First-principles data

crystal; space group; system; theory; remark; result; experimental value
Y2GeSiO7; Cm; +1% biaxial strain in the (010) plane, other dimensions held; r²SCAN; -; electron band mass 0.48 m_0; -
TaWMoAl; F-43m; -; GGA-PBE; -; "density of states N(E) averaged over approximately E_F ± 0.2 eV 1.090 states/eV per atom; Fermi velocity averaged over the Fermi surface 3.439 10⁵ m/s; Voigt–Reuss–Hill shear modulus 34.18 GPa; polycrystalline Young's modulus (Hill) 97.30 GPa; elastic constant C11 216.6 GPa; elastic constant C12 209.9 GPa"; -
NbMoO4; Cmmm; -; LDA; -; density of states N(E) averaged over approximately E_F ± 0.2 eV 0.582 states/eV per atom; -
wurtzite tin monocarbide; -; -; rev-vdW-DF2; -; volume 16.2 Å³/atom; -
Ga2PAs; P3m1; -; LDA; -; harmonic average of the effective mass of holes over crystal directions 0.175 m_0; -
AlTi4N5; R-3m; -; SevenNet-l3i5 (machine-learned potential); -; "elastic constant C44 140.5 GPa; VRH Poisson's ratio 0.285; polycrystalline P-wave velocity 9.688 km s⁻¹; v_t (polycrystal) 5.310 km s⁻¹; θ_D from elastic constants 833.0 K"; -
cinnabar-type CdTe; P3121; -1.5% biaxial strain in the (10-10) plane; bond-order (force field); -; volume 30.0 Å³/atom; unstrained CdTe (F-43m): volume 34.01 Å³/atom (diffraction)
Zn2SeTe; P2; -; GGA-PBEsol; -; "lattice parameter a 7.110 Å; lattice parameter b 4.105 Å; lattice constant c 9.278 Å; density 6.205 g cm⁻³; average nearest-neighbour interatomic distance 2.519 Å; β angle of the conventional unit cell 90.19 deg"; -
W3TiCN3; P3m1; -; PET-OMat-S (machine-learned potential); -; "Voigt–Reuss–Hill shear modulus 169.4 GPa; polycrystalline Young's modulus (Hill) 432.4 GPa; elastic constant C11 585.1 GPa; elastic constant C12 182.6 GPa; elastic constant C13 181.3 GPa; elastic constant C33 640.0 GPa"; -
In8P6AsSb; Cm; -; GFN1-xTB (tight binding); -; volume 27.5 Å³/atom; -
GaBN2; R3m; at 20 GPa; MS2; -; electron band mass 0.43 m_0; -
Sr2RuNbO6; P4/mmm; -; r²SCAN; doubtful; spin polarization ratio near the Fermi energy -77.10 %; -
NiCoMn2; Pmmm; +2% biaxial strain in the (001) plane; GGA-PBE; -; "density of states N(E) averaged over approximately E_F ± 0.4 eV 1.286 states/eV per atom; largest on-site spin moment 2.269 μB"; -
Rh4SbAs; R-3m; -; LDA; doubtful: it includes the strain energy of another functional's geometry; heat of formation -0.33 eV per atom; -
Nb4NaO5F; P4/mmm; +2% biaxial strain in the (001) plane, other dimensions held; PET-OMAD-S (machine-learned potential); -; "strain energy per atom 14.50 meV atom⁻¹; average in-plane stress (tensile positive) 8.559 GPa"; -
CuPbSrO3; Imm2; at 10 GPa; PBE+D3; -; calculated band gap E_g 0.00 eV; -
CoGaO3; Pm-3m; -; SevenNet-l3i5 (machine-learned potential); -; volume 10.1 Å³/atom; -
tetragonal BaNi2As2; I4/mmm; +2% uniaxial strain along [001]; GGA-PBEsol; -; DOS at the Fermi level 0.796 states/eV per atom; -
Bi5Hf3La; P-62m; at 3 GPa; PET-OMat-S (machine-learned potential); -; volume 37.9 Å³/atom; -
Sb2AsPSe8; -; 2D sheet; GGA-PBEsol; -; electron affinity (EA) 4.93 eV; -
Mg2GeSiO6; R3; -; LDA; -; harmonic average of the effective mass of holes over crystal directions 2.124 m_0; -
spinel cobalt(II) orthosilicate; -; -1% uniaxial strain along [001]; GGA-PBE; -; "density 5.156 g cm⁻³; average nearest-neighbour interatomic distance 1.781 Å; d_min(Co–first shell) 2.082 Å; longest Co bond length in the first coordination shell 2.106 Å; average lateral strain 0.331 %"; unstrained Co2SiO4 (spinel, Fd-3m): density 5.174 g/cm³ (from X-ray cell)
SnGeSe2; -; 2D sheet; GGA-PBEsol; doubtful; electron affinity (EA) 3.76 eV; -
In2AsSb; P3m1; +3% uniaxial strain along [0001], other dimensions held; GGA-PBE; -; "strain energy per atom 6.751 meV atom⁻¹; σ_uniaxial (tensile > 0) 2.434 GPa"; -
BST 50/50 (BaSrTi2O6); P4mm; +3% biaxial strain in the (001) plane; rSCAN; doubtful; harmonic average of the effective mass of holes over crystal directions 1.236 m_0; -
Na6O2BrI; P4/mmm; -0.5% biaxial strain in the (100) plane; GGA-PBE; -; calculated band gap E_g 1.95 eV; -
In4Te2SeS; P3m1; -; MACE-MPA-0+D3(BJ) (machine-learned potential); -; heat of formation -0.38 eV per atom; -
barium iron tantalate (Ba2FeTaO6); P4/mmm; spins alternating (100) planes; GGA-PBE; -; "density of states N(E) averaged over approximately E_F ± 0.4 eV 0.161 states/eV per atom; largest on-site spin moment 3.500 μB; energy relative to the ferromagnetically initialized state -27.69 meV per Fe atom"; -
hexagonal boron nitride; -; -1% uniaxial strain along [11-20]; GW (G₀W₀@PBE); -; calculated band gap E_g 5.12 eV; unstrained BN (hexagonal, P63/mmc): band gap 6.4 eV (approximate)
gallia (Ga2O3); C2/c; on the lattice of Ru2O3; GGA-PBE; -; "average nearest-neighbour interatomic distance 1.939 Å; mean distance d_avg of the 6 nearest atoms from the Ga site 2.067 Å"; -
ZnCu2O4; I41/amd; -1% biaxial strain in the (110) plane; CHGNet 0.3.0 (machine-learned potential); -; "strain energy per atom 0.226 meV atom⁻¹; average in-plane stress (tensile positive) -0.320 GPa"; -
zinc-blende InSb; F-43m; -; PET-OMat-S (machine-learned potential); -; "empirically estimated Vickers hardness 2.429 GPa; polycrystalline P-wave velocity 3.317 km s⁻¹; v_t (polycrystal) 1.728 km s⁻¹; θ_D from elastic constants 173.6 K"; microindentation hardness 225 kgf/mm², longitudinal speed of sound 3.66 km/s (298 K), transverse speed of sound 1.91 km/s (293 K), Debye temperature 200 K (zincblende, from elastic constants)